Relaxed structures from a DFT study of Au on Si's site in Si3N4 (P63/m)

They can include metastable forms and reference structures, such as a clean host or a free molecule. Learned potentials proposed many of the starting structures, and made any amorphous part.

A periodic cell (AuN48Si35, charge -2, atomic moments summing to 0.8 μB), relaxed in r2SCAN with forces of up to 0.24 eV/Å left:
84
Lattice="3.8028 -6.5866 5.8122 -7.6055 0 5.8122 -3.8028 -6.5866 -5.8122" pbc="T T T"
N -2.798 -8.728 -2.175
N -2.335 -4.526 -2.163
Si -3.99 -4.013 -2.157
N -6.41 -6.483 -2.093
N -1.176 -11.035 -0.961
N -1.498 -6.724 -0.754
Si -3.574 -9.283 -0.725
N -5.173 -8.574 -0.715
N -9.024 -6.79 -0.73
Si -6.215 -5.459 -0.713
Si -1.563 -5.013 -0.721
N -4.778 -4.484 -0.659
N -1.377 -1.96 -0.736
N 0.069 -8.423 0.565
N -7.602 -8.766 0.707
N -2.785 -8.72 0.725
Si -6.006 -8.109 0.738
Si -8.983 -7.709 0.734
Si -1.393 -7.647 0.706
N -2.378 -4.564 0.75
Si -3.991 -3.932 0.748
N -3.807 -2.215 0.73
Si -2.222 -1.523 0.718
N -6.195 -6.392 0.759
Au -0.384 -10.348 1.034
Si -2.503 -12.139 2.234
Si -5.406 -11.643 2.187
N -3.805 -10.987 2.164
Si -3.582 -9.272 2.173
N -5.171 -8.563 2.19
N -8.989 -6.782 2.197
N -1.462 -6.759 2.201
Si -6.196 -5.442 2.203
Si 1.423 -5.401 2.198
Si -9.141 -5.041 2.187
Si -1.565 -5.04 2.2
N -4.78 -4.454 2.19
N -7.534 -4.382 2.239
N 0.024 -4.367 2.2
Si -7.38 -2.671 2.187
Si 0.214 -2.648 2.189
N -1.384 -1.962 2.186
N -0.997 -11.539 2.536
N -6.211 -11.175 3.636
Si -7.829 -10.495 3.639
N -7.602 -8.768 3.616
N -2.761 -8.789 3.617
N -0.028 -8.836 3.645
Si 1.562 -8.14 3.603
Si -1.373 -7.755 3.622
Si -8.983 -7.724 3.643
N 1.305 -6.433 3.589
N -2.414 -4.596 3.645
Si -4.002 -3.924 3.626
N -6.577 -2.157 3.638
N -3.817 -2.228 3.608
Si -5.166 -1.146 3.639
Si -6.011 -8.111 3.654
N -6.179 -6.379 3.659
Si -2.233 -1.561 3.656
Si 1.349 -5.452 5.05
Si -5.371 -11.635 5.099
N -3.753 -10.978 5.053
Si -3.564 -9.274 5.079
N -5.109 -8.515 5.075
N -1.438 -6.804 5.082
Si -6.191 -5.398 5.094
Si -1.603 -5.075 5.097
N -7.57 -4.363 5.117
N -4.801 -4.381 5.067
N -0.037 -4.4 5.103
Si -7.388 -2.644 5.089
N -2.764 -8.777 6.542
Si -5.947 -8.016 6.517
Si -1.374 -7.747 6.537
N 1.313 -6.412 6.523
N -6.062 -6.289 6.543
N -2.438 -4.62 6.54
Si -4.008 -3.895 6.526
N -6.59 -2.142 6.548
N -6.009 -11.163 6.555
N -5.145 -8.528 7.982
N -1.418 -6.79 7.987
N -4.798 -4.375 7.958

A periodic cell (AuN48Si35, net moment 1 μB), relaxed in HSE06:
84
Lattice="3.8028 -6.5866 5.8122 -7.6055 0 5.8122 -3.8028 -6.5866 -5.8122" pbc="T T T"
N -2.765 -8.766 -2.173
N -2.382 -4.535 -2.152
N -6.342 -6.464 -2.095
Si -4.026 -4.016 -2.123
N -1.094 -11.123 -0.901
N -1.517 -6.723 -0.759
Si -3.547 -9.311 -0.729
N -5.12 -8.56 -0.691
N -9.05 -6.763 -0.712
Si -6.253 -5.465 -0.691
Si -1.58 -5.001 -0.713
N -4.82 -4.477 -0.664
N -1.385 -1.975 -0.738
N 0.111 -8.423 0.491
N -2.615 -8.878 0.747
N -7.596 -8.764 0.724
Si -5.996 -8.111 0.743
Si -8.984 -7.714 0.734
Si -1.372 -7.608 0.693
N -3.809 -2.221 0.717
Si -2.217 -1.552 0.729
N -6.212 -6.395 0.767
N -2.405 -4.575 0.753
Si -4.016 -3.932 0.756
Au -0.411 -10.245 0.916
Si -2.501 -12.148 2.234
Si -5.405 -11.653 2.184
N -3.804 -11.005 2.179
Si -3.562 -9.305 2.199
N -5.125 -8.546 2.18
N -9.03 -6.761 2.184
N -1.45 -6.766 2.188
Si -6.223 -5.435 2.204
Si 1.404 -5.405 2.201
Si -9.19 -5.026 2.209
Si -1.578 -5.032 2.202
N -7.586 -4.382 2.212
N -4.811 -4.433 2.201
N 0.015 -4.377 2.199
Si -7.373 -2.669 2.19
Si 0.221 -2.661 2.187
N -1.373 -1.971 2.197
N -1.008 -11.41 2.413
N -6.215 -11.16 3.629
Si -7.812 -10.483 3.621
N -0.028 -8.855 3.557
N -7.595 -8.76 3.619
N -2.742 -8.812 3.629
Si -5.99 -8.097 3.639
Si 1.574 -8.15 3.601
Si -1.373 -7.757 3.62
Si -8.985 -7.715 3.626
N 1.32 -6.433 3.602
N -2.42 -4.599 3.649
Si -4.01 -3.911 3.638
N -6.572 -2.163 3.643
N -3.803 -2.209 3.64
Si -5.169 -1.138 3.65
N -6.199 -6.374 3.657
Si -2.207 -1.561 3.67
Si -5.418 -11.614 5.097
N -3.803 -10.981 5.099
Si -3.553 -9.277 5.09
N -5.09 -8.504 5.059
N -1.417 -6.811 5.078
Si 1.332 -5.503 5.076
Si -6.202 -5.391 5.089
Si -1.605 -5.081 5.096
N -7.586 -4.367 5.108
N -4.809 -4.381 5.081
N -0.016 -4.419 5.106
Si -7.387 -2.649 5.09
N -2.76 -8.779 6.547
Si -5.878 -7.993 6.5
Si -1.37 -7.748 6.542
N 1.334 -6.433 6.542
N -6.09 -6.291 6.546
N -2.435 -4.62 6.543
Si -4.011 -3.895 6.535
N -6.585 -2.153 6.547
N -6.142 -11.055 6.574
N -5.142 -8.522 7.975
N -1.412 -6.793 7.994
N -4.809 -4.383 7.982

A periodic cell (AuN48Si35, charge -2, net moment 1 μB), relaxed in HSE06 with forces of up to 0.18 eV/Å left:
84
Lattice="3.8028 -6.5866 5.8122 -7.6055 0 5.8122 -3.8028 -6.5866 -5.8122" pbc="T T T"
N -2.829 -8.688 -2.187
N -2.379 -4.575 -2.168
N -6.278 -6.44 -2.146
N -1.417 -10.862 -1.081
Si -3.569 -9.297 -0.729
N -5.173 -8.571 -0.723
N -8.999 -6.779 -0.731
N -1.443 -6.76 -0.726
Si -6.166 -5.439 -0.738
Si -1.579 -5.042 -0.716
N -4.747 -4.46 -0.663
N -1.368 -1.953 -0.731
Au -0.193 -10.666 0.537
N -7.6 -8.762 0.707
N -2.8 -8.738 0.726
N 0.041 -8.589 0.73
Si -5.999 -8.106 0.727
Si -8.972 -7.705 0.734
Si -1.384 -7.719 0.729
N -6.177 -6.38 0.738
N -2.38 -4.579 0.75
Si -3.973 -3.914 0.746
N -3.794 -2.194 0.733
Si -2.212 -1.495 0.719
Si -2.476 -12.025 2.221
Si -5.443 -11.656 2.178
N -3.868 -10.986 2.155
Si -3.582 -9.284 2.174
N -5.177 -8.563 2.183
N -8.983 -6.783 2.201
N -1.441 -6.769 2.191
Si -6.17 -5.441 2.194
Si 1.41 -5.409 2.186
Si -1.569 -5.052 2.198
Si -9.096 -5.046 2.222
N -4.777 -4.425 2.181
N 0.019 -4.368 2.204
Si -7.368 -2.672 2.195
Si 0.212 -2.646 2.182
N -1.383 -1.965 2.171
N -7.499 -4.383 2.284
N -1.194 -11.035 2.446
N -6.248 -11.212 3.641
Si -7.848 -10.479 3.622
Si -0.213 -10.531 3.646
N -7.604 -8.76 3.62
N -2.795 -8.728 3.622
Si -6.007 -8.115 3.644
Si 1.576 -8.131 3.613
Si -1.371 -7.751 3.62
Si -8.991 -7.729 3.648
N -6.158 -6.385 3.648
N 1.323 -6.426 3.591
N -2.443 -4.616 3.634
Si -4.012 -3.904 3.624
N -6.569 -2.152 3.648
N -3.804 -2.205 3.617
Si -2.212 -1.539 3.643
Si -5.165 -1.14 3.638
N -0.006 -8.803 3.657
N -3.709 -10.969 5.001
Si 1.253 -5.445 5.033
Si -5.314 -11.621 5.082
Si -3.568 -9.259 5.074
N -5.143 -8.544 5.084
N -1.429 -6.805 5.085
Si -6.208 -5.417 5.089
Si -1.659 -5.085 5.096
N -7.587 -4.374 5.117
N -4.829 -4.374 5.059
N -0.112 -4.402 5.106
Si -7.386 -2.654 5.092
N -2.767 -8.776 6.542
Si -5.982 -8.078 6.54
Si -1.374 -7.749 6.538
N 1.37 -6.368 6.525
N -6.118 -6.335 6.537
N -2.486 -4.646 6.536
Si -4.031 -3.887 6.514
N -6.584 -2.138 6.543
N -5.845 -11.111 6.574
N -4.811 -4.381 7.938
N -5.132 -8.531 7.999
N -1.423 -6.797 7.985

A periodic cell (AuN48Si35, charge +3), relaxed in HSE06 with forces of up to 0.15 eV/Å left:
84
Lattice="3.8028 -6.5866 5.8122 -7.6055 0 5.8122 -3.8028 -6.5866 -5.8122" pbc="T T T"
N -2.78 -8.758 -2.17
N -2.376 -4.5 -2.152
N -6.36 -6.424 -2.096
N -1.083 -11.259 -0.985
Si -3.633 -9.262 -0.754
N -5.187 -8.531 -0.713
N -9.082 -6.687 -0.693
N -1.495 -6.716 -0.74
Si -6.222 -5.425 -0.683
Si -1.566 -4.954 -0.706
N -4.812 -4.406 -0.687
N -1.353 -1.939 -0.735
Au -0.381 -12.004 0.714
N -2.82 -8.761 0.719
N -7.635 -8.744 0.747
Si -6.034 -8.089 0.734
Si -8.994 -7.682 0.737
Si -1.89 -7.397 0.722
N -2.43 -4.581 0.744
N -3.781 -2.156 0.708
Si -2.18 -1.553 0.726
N -6.217 -6.368 0.752
Si -4.025 -3.876 0.754
Si -5.446 -11.618 2.146
Si 1.349 -5.461 2.137
N -3.851 -10.949 2.165
Si -3.622 -9.25 2.201
N -5.185 -8.528 2.179
N -9.078 -6.703 2.182
N -1.484 -6.73 2.183
Si -6.214 -5.418 2.187
Si -1.594 -4.97 2.209
N -4.83 -4.386 2.188
N 0.007 -4.368 2.171
N -7.571 -4.336 2.175
Si 0.225 -2.653 2.18
Si -7.289 -2.632 2.205
N -1.368 -1.941 2.198
Si -2.598 -12.069 2.294
Si -9.129 -4.975 2.262
N -1.04 -11.352 2.465
N 0.011 -8.802 3.506
N -6.221 -11.114 3.604
Si -7.834 -10.479 3.579
N -2.71 -8.792 3.592
Si -6.01 -8.078 3.63
Si 1.608 -8.122 3.607
Si -9.012 -7.71 3.636
Si -1.343 -7.735 3.606
N -6.253 -6.367 3.624
N 1.217 -6.443 3.557
N -2.457 -4.568 3.636
Si -4.056 -3.889 3.647
Si -0.195 -10.499 3.685
N -7.626 -8.75 3.718
N -6.523 -2.15 3.665
N -3.827 -2.18 3.654
Si -2.238 -1.541 3.658
Si -5.163 -1.092 3.654
Si -5.343 -11.554 5.002
N -5.033 -8.448 5.011
Si 1.209 -5.466 4.956
N -3.773 -10.925 5.095
Si -3.497 -9.223 5.063
N -1.372 -6.776 5.065
Si -6.238 -5.452 5.083
Si -1.659 -5.055 5.078
N -7.578 -4.36 5.11
N -4.848 -4.422 5.087
N -0.069 -4.372 5.085
Si -7.356 -2.641 5.092
N -6.287 -10.891 6.538
N -6.809 -9.603 6.531
N -2.725 -8.745 6.536
Si -5.75 -8.133 6.528
Si -1.358 -7.704 6.534
N -6.269 -6.48 6.513
N 1.493 -6.331 6.531
N -2.474 -4.598 6.521
Si -4.056 -3.883 6.52
N -6.589 -2.117 6.552
N -5.019 -8.442 8.039
N -1.367 -6.746 7.988
N -4.853 -4.421 7.951

A periodic cell (AuN48Si35, charge +1), relaxed in HSE06 with forces of up to 0.14 eV/Å left:
84
Lattice="3.8028 -6.5866 5.8122 -7.6055 0 5.8122 -3.8028 -6.5866 -5.8122" pbc="T T T"
N -2.761 -8.77 -2.172
N -6.33 -6.457 -2.098
N -2.388 -4.543 -2.148
Si -4.025 -4.013 -2.116
N -1.089 -11.143 -0.904
N -1.504 -6.72 -0.756
Si -3.555 -9.319 -0.737
N -5.116 -8.556 -0.689
N -9.047 -6.767 -0.715
Si -6.254 -5.463 -0.69
Si -1.579 -4.988 -0.709
N -4.828 -4.463 -0.665
N -1.387 -1.976 -0.74
N 0.103 -8.462 0.422
N -2.599 -8.906 0.749
Si -5.992 -8.105 0.743
Si -8.984 -7.715 0.733
Si -1.418 -7.596 0.687
N -3.807 -2.22 0.708
Si -2.215 -1.554 0.73
N -7.591 -8.762 0.751
N -6.21 -6.391 0.767
N -2.41 -4.584 0.754
Si -4.019 -3.931 0.76
Au -0.423 -10.248 0.925
Si -2.509 -12.148 2.234
Si -5.409 -11.658 2.181
N -3.808 -11.007 2.18
Si -3.565 -9.314 2.209
N -5.121 -8.542 2.18
N -9.026 -6.766 2.187
N -1.43 -6.775 2.179
Si -6.227 -5.431 2.201
Si 1.403 -5.395 2.205
Si -9.197 -5.034 2.214
Si -1.577 -5.029 2.201
N -7.598 -4.383 2.206
N -4.819 -4.425 2.202
N 0.015 -4.375 2.2
Si -7.37 -2.674 2.188
Si 0.221 -2.658 2.182
N -1.372 -1.971 2.198
N -1.012 -11.39 2.408
N -0.023 -8.852 3.52
N -6.212 -11.159 3.628
Si -7.804 -10.492 3.62
N -2.737 -8.817 3.63
Si -5.969 -8.079 3.636
Si 1.579 -8.144 3.604
Si -1.374 -7.76 3.622
Si -8.998 -7.709 3.628
N 1.328 -6.427 3.605
N -2.424 -4.61 3.646
Si -4.011 -3.911 3.637
N -6.577 -2.16 3.638
N -3.799 -2.209 3.648
Si -5.168 -1.142 3.647
N -7.589 -8.751 3.692
N -6.199 -6.366 3.657
Si -2.204 -1.558 3.67
Si -5.42 -11.623 5.094
N -3.81 -10.982 5.107
Si -3.543 -9.283 5.091
N -5.081 -8.497 5.057
N -1.409 -6.815 5.074
Si 1.317 -5.509 5.084
Si -6.203 -5.381 5.087
Si -1.612 -5.086 5.095
N -7.587 -4.362 5.109
N -4.81 -4.378 5.084
N -0.019 -4.422 5.107
Si -7.386 -2.643 5.089
N -2.762 -8.775 6.547
Si -5.829 -7.969 6.495
Si -1.367 -7.749 6.543
N 1.34 -6.432 6.546
N -6.101 -6.291 6.546
N -2.438 -4.625 6.541
Si -4.009 -3.893 6.534
N -6.584 -2.151 6.546
N -6.169 -11.073 6.576
N -5.152 -8.525 7.968
N -1.406 -6.794 7.994
N -4.81 -4.372 7.985

A periodic cell (AuN48Si35, charge +3), relaxed in DD-RSH-CAM with forces of up to 0.10 eV/Å left:
84
Lattice="3.8028 -6.5866 5.8122 -7.6055 0 5.8122 -3.8028 -6.5866 -5.8122" pbc="T T T"
N -2.79 -8.756 -2.171
N -6.315 -6.413 -2.111
N -2.375 -4.508 -2.143
Si -3.982 -3.901 -2.085
N -1.103 -11.197 -0.975
Si -3.642 -9.265 -0.757
N -5.195 -8.533 -0.718
N -9.063 -6.696 -0.698
N -1.499 -6.723 -0.737
Si -6.213 -5.414 -0.683
Si -1.559 -4.963 -0.701
N -4.804 -4.394 -0.663
N -1.359 -1.941 -0.739
Au -0.373 -12.004 0.711
N -7.634 -8.744 0.741
N -2.843 -8.748 0.719
Si -6.039 -8.083 0.73
Si -8.995 -7.685 0.736
Si -1.908 -7.392 0.723
N -6.208 -6.36 0.747
N -2.423 -4.586 0.749
N -3.779 -2.154 0.71
Si -2.18 -1.545 0.72
Si -4.014 -3.875 0.773
Si -5.452 -11.622 2.144
Si 1.36 -5.458 2.133
N -3.86 -10.942 2.159
Si -3.64 -9.241 2.198
N -5.199 -8.526 2.178
N -9.073 -6.711 2.185
N -1.491 -6.735 2.184
Si -6.21 -5.414 2.187
Si -1.587 -4.976 2.213
N -4.827 -4.38 2.196
N 0.011 -4.372 2.169
N -7.572 -4.34 2.177
Si 0.224 -2.655 2.177
Si -7.297 -2.636 2.206
N -1.37 -1.943 2.189
Si -2.627 -12.069 2.279
Si -9.131 -4.984 2.265
N -1.047 -11.379 2.525
N 0.005 -8.804 3.51
N -6.223 -11.126 3.601
Si -7.838 -10.489 3.585
N -2.721 -8.794 3.586
Si -6.018 -8.074 3.629
Si 1.605 -8.112 3.603
Si -9.014 -7.72 3.637
Si -1.354 -7.739 3.606
N -6.243 -6.362 3.624
N 1.219 -6.438 3.553
N -2.451 -4.568 3.637
N -3.822 -2.175 3.648
N -7.625 -8.753 3.71
Si -4.047 -3.887 3.65
N -6.53 -2.151 3.662
Si -2.233 -1.543 3.65
Si -5.167 -1.1 3.652
Si 1.231 -5.438 4.938
Si -5.344 -11.562 5
N -5.039 -8.458 5.007
N -3.771 -10.929 5.085
Si -3.505 -9.226 5.058
N -1.386 -6.783 5.063
Si -6.227 -5.448 5.082
Si -1.655 -5.061 5.078
N -7.575 -4.364 5.11
N -4.842 -4.413 5.085
N -0.072 -4.374 5.079
Si -7.361 -2.644 5.09
N -6.272 -10.912 6.533
N -2.734 -8.747 6.535
Si -5.749 -8.138 6.523
Si -1.364 -7.711 6.53
N -6.253 -6.476 6.51
N 1.495 -6.315 6.522
N -2.472 -4.601 6.519
Si -4.052 -3.883 6.518
N -6.594 -2.117 6.548
N -6.8 -9.617 6.56
N -4.846 -4.416 7.944
N -5.027 -8.449 8.038
N -1.357 -6.749 7.984

A periodic cell (AuN48Si35, charge +2, net moment 1 μB), relaxed in DD-RSH-CAM with forces of up to 0.12 eV/Å left:
84
Lattice="3.8028 -6.5866 5.8122 -7.6055 0 5.8122 -3.8028 -6.5866 -5.8122" pbc="T T T"
N -2.769 -8.78 -2.171
N -6.321 -6.446 -2.092
N -2.385 -4.541 -2.138
Si -4.026 -4.015 -2.103
N -1.07 -11.197 -0.942
N -1.528 -6.713 -0.758
Si -3.566 -9.323 -0.74
N -5.118 -8.553 -0.684
N -9.051 -6.776 -0.71
Si -6.24 -5.459 -0.683
Si -1.578 -4.983 -0.693
N -4.822 -4.46 -0.655
N -1.399 -1.981 -0.741
N 0.099 -8.427 0.394
Si -5.993 -8.099 0.745
Si -8.985 -7.735 0.734
Si -1.431 -7.58 0.683
N -3.808 -2.22 0.708
Si -2.221 -1.55 0.732
N -2.58 -8.926 0.754
N -7.588 -8.759 0.759
N -6.207 -6.385 0.77
N -2.406 -4.582 0.763
Si -4.012 -3.926 0.766
Au -0.426 -10.199 0.978
Si -2.504 -12.147 2.234
Si -5.403 -11.667 2.16
N -3.808 -11.01 2.18
Si -3.575 -9.32 2.216
N -5.129 -8.544 2.183
N -9.034 -6.776 2.19
N -1.429 -6.776 2.178
Si -6.206 -5.425 2.2
Si 1.414 -5.381 2.201
Si -1.573 -5.028 2.206
N -7.591 -4.378 2.203
N -4.813 -4.414 2.206
N 0.018 -4.376 2.201
Si -7.374 -2.664 2.184
Si 0.209 -2.659 2.18
N -1.378 -1.967 2.2
Si -9.147 -5.064 2.285
N -1.016 -11.382 2.421
N -0.03 -8.852 3.508
N -6.209 -11.167 3.615
Si -7.797 -10.487 3.596
N -2.748 -8.812 3.63
Si -5.968 -8.068 3.637
Si 1.575 -8.147 3.601
Si -1.383 -7.763 3.618
Si -9.02 -7.717 3.641
N 1.362 -6.423 3.6
N -2.42 -4.611 3.645
Si -4.001 -3.906 3.639
N -6.595 -2.152 3.636
Si -5.176 -1.154 3.637
N -7.594 -8.747 3.729
N -6.198 -6.359 3.656
N -3.8 -2.203 3.651
Si -2.206 -1.55 3.672
Si -5.375 -11.655 5.029
N -3.811 -10.974 5.114
Si -3.546 -9.271 5.09
N -5.097 -8.513 5.061
N -1.402 -6.821 5.07
Si 1.299 -5.517 5.083
Si -6.195 -5.365 5.083
Si -1.612 -5.093 5.089
N -7.587 -4.362 5.106
N -4.806 -4.364 5.079
N -0.021 -4.424 5.105
Si -7.398 -2.642 5.089
N -2.77 -8.77 6.545
Si -5.829 -7.941 6.485
Si -1.366 -7.753 6.54
N 1.335 -6.43 6.545
N -6.086 -6.273 6.544
N -2.434 -4.629 6.532
Si -3.998 -3.891 6.524
N -6.594 -2.147 6.545
N -6.195 -11.137 6.592
N -5.181 -8.56 7.949
N -1.408 -6.8 7.991
N -4.803 -4.359 7.971

A periodic cell (AuN48Si35, charge +1, net moment 2 μB), relaxed in DD-RSH-CAM with forces of up to 0.34 eV/Å left:
84
Lattice="3.8028 -6.5866 5.8122 -7.6055 0 5.8122 -3.8028 -6.5866 -5.8122" pbc="T T T"
N -2.778 -8.766 -2.181
N -2.382 -4.559 -2.154
N -6.333 -6.457 -2.104
Si -4.013 -4.018 -2.111
N -1.108 -11.119 -0.945
N -1.491 -6.731 -0.761
N -1.398 -1.976 -0.751
Si -3.571 -9.317 -0.745
N -5.136 -8.564 -0.7
N -9.05 -6.778 -0.723
Si -6.252 -5.464 -0.697
Si -1.572 -5.001 -0.713
N -4.825 -4.465 -0.669
N 0.094 -8.477 0.419
N -2.641 -8.887 0.739
N -7.597 -8.766 0.743
Si -6.002 -8.105 0.734
Si -8.991 -7.726 0.725
Si -1.442 -7.611 0.679
N -2.408 -4.595 0.746
N -3.809 -2.223 0.698
Si -2.221 -1.548 0.719
N -6.21 -6.39 0.759
Si -4.012 -3.933 0.752
Au -0.382 -10.279 0.945
Si -2.507 -12.149 2.23
Si -5.405 -11.669 2.168
N -3.808 -11.01 2.174
Si -3.582 -9.312 2.196
N -5.141 -8.547 2.175
N -9.027 -6.78 2.183
N -1.427 -6.784 2.168
Si -6.218 -5.428 2.192
Si 1.406 -5.389 2.191
Si -9.179 -5.052 2.216
Si -1.574 -5.039 2.193
N -7.592 -4.386 2.2
N -4.812 -4.425 2.192
N 0.013 -4.376 2.191
Si -7.38 -2.675 2.179
Si 0.206 -2.659 2.175
N -1.386 -1.972 2.188
N -1.004 -11.405 2.422
N -0.027 -8.855 3.506
N -6.214 -11.174 3.617
Si -7.796 -10.487 3.598
N -2.754 -8.815 3.62
Si -5.977 -8.074 3.629
Si 1.574 -8.136 3.595
Si -1.384 -7.767 3.61
Si -9.006 -7.722 3.623
N -6.193 -6.362 3.647
N 1.34 -6.418 3.596
N -2.424 -4.62 3.635
Si -4.006 -3.914 3.627
N -6.59 -2.161 3.629
N -3.806 -2.212 3.636
Si -5.177 -1.151 3.636
N -7.591 -8.751 3.698
Si -2.215 -1.557 3.661
Si -5.415 -11.638 5.078
N -3.812 -10.986 5.095
Si -3.557 -9.285 5.082
N -5.094 -8.498 5.051
N -1.411 -6.825 5.064
Si 1.311 -5.5 5.073
Si -6.2 -5.376 5.076
Si -1.613 -5.096 5.084
N -7.587 -4.363 5.098
N -4.805 -4.379 5.073
N -0.029 -4.423 5.096
Si -7.398 -2.645 5.081
N -2.774 -8.778 6.537
Si -5.834 -7.961 6.488
Si -1.375 -7.758 6.532
N 1.346 -6.424 6.536
N -6.106 -6.288 6.534
N -2.436 -4.633 6.531
Si -4.003 -3.897 6.522
N -6.596 -2.154 6.538
N -6.139 -11.083 6.575
N -5.161 -8.526 7.959
N -1.407 -6.804 7.983
N -4.804 -4.372 7.97

A periodic cell (AuN48Si35, net moment 1 μB), relaxed in DD-RSH-CAM:
84
Lattice="3.8028 -6.5866 5.8122 -7.6055 0 5.8122 -3.8028 -6.5866 -5.8122" pbc="T T T"
N -2.771 -8.766 -2.173
N -2.381 -4.545 -2.151
N -6.338 -6.46 -2.092
Si -4.02 -4.014 -2.112
N -1.097 -11.112 -0.921
N -1.512 -6.729 -0.758
Si -3.553 -9.308 -0.728
N -5.127 -8.56 -0.691
N -9.048 -6.77 -0.715
Si -6.249 -5.46 -0.688
Si -1.577 -5.01 -0.712
N -4.817 -4.471 -0.657
N -1.389 -1.971 -0.737
N 0.109 -8.425 0.484
N -2.623 -8.877 0.746
N -7.596 -8.764 0.722
Si -5.999 -8.107 0.744
Si -8.987 -7.72 0.733
Si -1.368 -7.619 0.691
N -3.807 -2.218 0.719
Si -2.219 -1.544 0.73
N -6.209 -6.39 0.769
N -2.403 -4.58 0.753
Si -4.009 -3.93 0.76
Au -0.388 -10.252 0.94
Si -2.496 -12.141 2.241
Si -5.401 -11.661 2.181
N -3.805 -11.006 2.182
Si -3.567 -9.305 2.198
N -5.131 -8.545 2.18
N -9.029 -6.769 2.185
N -1.448 -6.771 2.186
Si -6.219 -5.429 2.205
Si 1.407 -5.398 2.197
Si -9.184 -5.037 2.213
Si -1.576 -5.04 2.201
N -7.586 -4.382 2.21
N -4.807 -4.428 2.203
N 0.014 -4.376 2.199
Si -7.382 -2.668 2.188
Si 0.215 -2.66 2.187
N -1.378 -1.968 2.198
N -1.013 -11.397 2.431
N -6.212 -11.169 3.626
Si -7.8 -10.475 3.608
N -0.027 -8.853 3.558
N -7.593 -8.758 3.609
N -2.75 -8.81 3.63
Si -5.992 -8.09 3.639
Si 1.573 -8.142 3.601
Si -1.377 -7.761 3.618
Si -8.987 -7.722 3.628
N 1.332 -6.422 3.605
N -2.417 -4.604 3.647
Si -4.004 -3.912 3.638
N -6.58 -2.164 3.641
N -3.804 -2.21 3.64
Si -5.173 -1.146 3.648
N -6.195 -6.367 3.656
Si -2.212 -1.556 3.671
Si -5.412 -11.623 5.091
N -3.803 -10.981 5.098
Si -3.562 -9.275 5.089
N -5.099 -8.504 5.061
N -1.414 -6.816 5.077
Si 1.329 -5.496 5.079
Si -6.199 -5.386 5.089
Si -1.603 -5.086 5.095
N -7.587 -4.367 5.106
N -4.804 -4.38 5.08
N -0.018 -4.417 5.105
Si -7.394 -2.649 5.09
N -2.767 -8.779 6.546
Si -5.891 -7.988 6.499
Si -1.374 -7.754 6.541
N 1.343 -6.423 6.545
N -6.093 -6.286 6.545
N -2.432 -4.626 6.541
Si -4.004 -3.895 6.532
N -6.591 -2.154 6.547
N -6.135 -11.073 6.573
N -5.15 -8.52 7.973
N -1.411 -6.799 7.993
N -4.803 -4.381 7.978

A periodic cell (AuN48Si35, charge -2, net moment 1 μB), relaxed in DD-RSH-CAM with forces of up to 0.16 eV/Å left:
84
Lattice="3.8028 -6.5866 5.8122 -7.6055 0 5.8122 -3.8028 -6.5866 -5.8122" pbc="T T T"
N -2.821 -8.707 -2.181
N -2.377 -4.581 -2.172
Si -4.014 -3.944 -2.151
N -6.283 -6.44 -2.142
N -1.35 -10.923 -1.089
Si -3.583 -9.287 -0.726
N -5.18 -8.566 -0.72
N -8.986 -6.797 -0.742
N -1.451 -6.759 -0.73
Si -6.166 -5.433 -0.737
Si -1.576 -5.042 -0.722
N -4.746 -4.454 -0.652
N -1.376 -1.95 -0.735
Au -0.218 -10.603 0.623
N -7.602 -8.765 0.707
N -2.804 -8.739 0.727
N 0.041 -8.536 0.731
Si -6.007 -8.099 0.73
Si -8.974 -7.709 0.732
Si -1.397 -7.702 0.731
N -6.177 -6.374 0.738
N -2.376 -4.58 0.749
N -3.793 -2.193 0.735
Si -2.213 -1.487 0.719
Si -3.967 -3.913 0.752
Si -2.484 -12.024 2.227
Si -5.439 -11.663 2.176
N -3.872 -10.985 2.154
Si -3.591 -9.281 2.177
N -5.182 -8.557 2.183
N -8.975 -6.798 2.208
N -1.454 -6.764 2.196
Si -6.171 -5.435 2.193
Si 1.414 -5.4 2.182
Si -9.101 -5.062 2.21
Si -1.565 -5.05 2.199
N -4.772 -4.426 2.185
N 0.021 -4.365 2.198
Si -7.377 -2.673 2.189
Si 0.209 -2.644 2.184
N -1.383 -1.958 2.174
N -7.507 -4.384 2.271
N -1.219 -11.036 2.494
N -6.239 -11.219 3.637
Si -7.838 -10.49 3.604
N -7.601 -8.77 3.623
N -2.804 -8.728 3.625
Si -6.011 -8.11 3.645
Si 1.567 -8.126 3.608
Si -1.379 -7.752 3.621
N -6.162 -6.378 3.647
N 1.316 -6.424 3.582
N -2.43 -4.611 3.637
Si -4 -3.908 3.623
N -6.579 -2.156 3.643
N -3.803 -2.211 3.612
Si -2.218 -1.535 3.643
Si -5.169 -1.155 3.632
N -0.011 -8.802 3.655
Si -8.987 -7.741 3.651
N -3.713 -10.97 5.004
Si 1.278 -5.441 5.027
Si -5.31 -11.644 5.076
Si -3.578 -9.26 5.074
N -5.15 -8.54 5.086
N -1.427 -6.807 5.085
Si -6.204 -5.406 5.085
Si -1.637 -5.085 5.095
N -7.586 -4.369 5.11
N -4.818 -4.375 5.055
N -0.091 -4.399 5.099
Si -7.394 -2.649 5.091
N -2.774 -8.774 6.538
Si -5.98 -8.051 6.538
Si -1.377 -7.753 6.535
N 1.374 -6.364 6.527
N -6.111 -6.316 6.533
N -2.473 -4.643 6.53
Si -4.018 -3.89 6.506
N -6.588 -2.138 6.543
N -5.868 -11.193 6.557
N -4.801 -4.379 7.927
N -5.143 -8.536 7.992
N -1.42 -6.804 7.983
